Calculated properties

PBEsol run on rhombohedral ordered Sn₁.₅Ge₁.₅N₄ (R3) finished: volume = 13 Å³/atom
PBE+D3(BJ) run on rhombohedral AlAuClP (R3m) finished: volume = 19 Å³/atom
LDA run on CaCu5-type LaNi5 (P6/mmm), +1% biaxial strain in the (0001) plane finished: volume = 13 Å³/atom; vs expt.: unstrained LaNi5 (P6/mmm): volume = 14.46 Å³/atom (diffraction)
PBE run on rhombohedral YFeO₃ (yttrium orthoferrite) (R3c) finished: volume = 12 Å³/atom; vs expt.: YFeO3 (Pnma): volume = 11.19 Å³/atom (diffraction)
MACE-MPA-0 (machine-learned potential) run on Sr2HfPbO6 (Fm-3m), at 3 GPa finished: volume = 15 Å³/atom
PBEsol run on monoclinic CN₅Ti₆ (P2/m), -1.5% uniaxial strain along [010] finished: volume = 9 Å³/atom
PBE run on rhombohedral CdMnSe₂ (R3̄m), -0.75% uniaxial strain along [0001] finished: volume = 22 Å³/atom
vdW-DF2 run on Mg3Ag4In (R-3m) finished: volume = 21 Å³/atom
r2SCAN run on spinel N₄SiSn₂ finished: volume = 11 Å³/atom
PBE run on tetragonal BrO₂V (P4/mmm) finished: volume = 17 Å³/atom
PBEsol run on trigonal Al₂CuPd (P3̄m1) finished: volume = 16 Å³/atom
PBEsol run on orthorhombic AsGaIn₂Sb₂ (Pmn2₁), +1.2% uniaxial strain along [100] finished: volume = 31 Å³/atom